{"formula": "Nb2Zr3N5", "sg": "R-3m, rhombohedral", "case": "P = 3 GPa", "xc": "DFT (PBE)", "theoretical energy band gap [eV]": 0.0}
{"formula": "perovskite SrTaNO2", "sg": "I4/mcm", "xc": "DFT (PBE)", "theoretical smallest direct gap [eV]": 0.875, "expt.": "optical gap = 2.1 eV (perovskite, powder, 298 K, diffuse reflectance onset)"}
{"formula": "Au5Cu3Sn8", "sg": "C2/m", "case": "-1.5% biaxial strain in the (001) plane", "xc": "r2SCAN meta-GGA", "lattice parameter a [Å]": 12.81, "unit-cell parameter b [Å]": 4.229, "length of lattice vector c [Å]": 13.18, "theoretical density [g cm⁻³]": 10.50, "mean nearest-neighbour (NN) spacing [Å]": 2.681, "d_min(Cu–first shell) [Å]": 2.592}
{"formula": "Ag4NaSb2", "sg": "R-3m, rhombohedral", "xc": "PET-OMAD-S (machine-learned potential)", "Hill shear modulus [GPa]": 13.55, "E_VRH [GPa]": 36.81, "c11 [GPa]": 103.9, "c12 [GPa]": 58.19, "c13 [GPa]": 20.51, "c33 [GPa]": 42.23}
{"formula": "MgS", "sg": "P63mc, hexagonal", "xc": "PBEsol+D3(BJ)", "remark": "doubtful: it includes the strain energy of another functional's geometry", "ΔHf [eV atom⁻¹]": -1.5, "expt.": "MgS (Fm-3m): formation enthalpy = -346 kJ/mol, or -1.793 eV/atom (298.15 K)"}
{"formula": "Nb2Mo2HfN5", "sg": "I4mm, tetragonal", "xc": "WC", "remark": "doubtful", "DOS near EF (about ±0.2 eV) [states/eV per atom]": 0.408}
{"formula": "Al4Ni3Pt", "sg": "P4/mmm, tetragonal", "xc": "PET-OMat-S (machine-learned potential)", "average volume per atom [A^3/atom]": 13}
{"formula": "rutile TiO2", "sg": "P42/mnm", "xc": "r2SCAN meta-GGA", "compression modulus [GPa]": 235, "expt.": "bulk modulus = 213 GPa (Hill average of measured elastic constants)"}
{"formula": "CoB", "sg": "Pnma, orthorhombic", "xc": "DFT (PBEsol)", "average volume per atom [A^3/atom]": 8, "expt.": "volume = 7.86 Å³/atom (diffraction)"}
{"formula": "Cr4NbTa", "sg": "F-43m, cubic", "xc": "WC", "remark": "doubtful: it includes the strain energy of another functional's geometry", "ΔHf [eV atom⁻¹]": -0.1}
{"formula": "Ni5Pd2PtSi8", "sg": "Pm, monoclinic", "case": "ε_biax = -3% in the (100) plane", "xc": "PET-OMat-S (machine-learned potential)", "average volume per atom [A^3/atom]": 13}
{"formula": "Zn3HgO4", "sg": "P3m1, trigonal", "xc": "MACE-MPA-0 (machine-learned potential)", "ΔHf [eV atom⁻¹]": -1.2}